Computed values

Task: estimate the GGA-PBEsol result for rhombohedral cesium triiodogermanate [R3m, no. 160].
Answer: Voigt–Reuss–Hill shear modulus 8.96 GPa, Young's modulus E in the Hill approximation 22.63 GPa, elastic stiffness coefficient c11 32.97 GPa, elastic stiffness coefficient c12 10.42 GPa and elastic stiffness coefficient c13 9.61 GPa

Q: What does PW91 give for monoclinic W₃Ta₂ [C2/m, no. 12]?
A: The DOS within ~0.2 eV of EF is 0.500 states/eV per atom.

Q: What does LAK give for orthorhombic ordered Sn₀.₅Si₀.₅O₂ [Pmma, no. 51] (remark: doubtful: it includes the strain energy of another functional's geometry)?
A: The formation energy per atom is -2.21 eV atom⁻¹.

Q: What does PBE+D3(BJ) give for tetragonal ordered AlP₀.₂₅As₀.₇₅ [P4̄m2, no. 115]?
A: The lowest ω_opt(Γ) (< 0 if imaginary) is 83.40 cm-1.

As measured, unstrained Ti2N (I41/amd) has a volume of 12.58 Å³/atom (diffraction).
Task: estimate the GFN1-xTB (tight binding) result for δ′-dititanium nitride (-0.5% biaxial strain in the (100) plane).
Answer: atomic volume 12.2 A^3/atom

Task: estimate the LDA result for orthorhombic B₄N₃P [Imm2, no. 44].
Answer: conduction-band effective mass 0.32 m_0

Task: estimate the HSE06 result for tetragonal ordered Cd₀.₅Zn₀.₅S [P4̄m2, no. 115] (-1% uniaxial strain along [110]).
Answer: calculated smallest valence-to-conduction band gap at the same k-point 2.340 eV

In experiments on NiMn (β, cubic, Pm-3m) at ambient pressure, a = 2.97 Å (powder, precipitate isolated from aged Fe-Ni-Mn martensite, X-ray diffraction).
Q: What does GGA-PBEsol give for B2 NiMn [Pm-3m] (at 10 GPa)?
A: The lattice parameter a is 2.822 angstrom, the calculated density is 8.393 g/cm^3, the average distance from each atom to its closest neighbor is 2.444 angstrom, the shortest center-to-vertex distance in the Mn coordination polyhedron is 2.444 angstrom, the maximum first-shell bond length around manganese is 2.444 angstrom and the volume change is -4.957 %.

Q: What does PBE0@PBE give for NaAgGeO3 [Pmm2]?
A: The calculated band gap is 2.55 eV.

Task: estimate the r²SCAN result for hexagonal ordered Ba₀.₅Sr₀.₅Pt₅ [P6/mmm, no. 191].
Answer: atomic volume 19.1 A^3/atom

Task: estimate the PET-OMAD-S (machine-learned potential) result for ZnZrSb2 [R3m].
Answer: compression modulus 45 GPa

Q: What does GGA-PBE give for trigonal ordered K₀.₅Na₀.₅Cl [P3̄m1, no. 164] (-0.75% biaxial strain in the (0001) plane)?
A: The atomic volume is 27.2 A^3/atom.